Experimentally, SrCl2 (Fm-3m) has a band gap of 7.5 eV (Cl K and L2). DFT-PBEsol gives fluorite-type SrCl2 (space group Fm-3m) a calculated band gap of 5.23 eV.
DFT-PBEsol predicts that a (001)-oriented surface of AgP$_{2}$ (space group P2$_{1}$/c) (10.7 Å thick layer) (remark: doubtful: the gap is so narrow that the bands may be crossed or inverted) has a calculated band gap of 0.05 eV.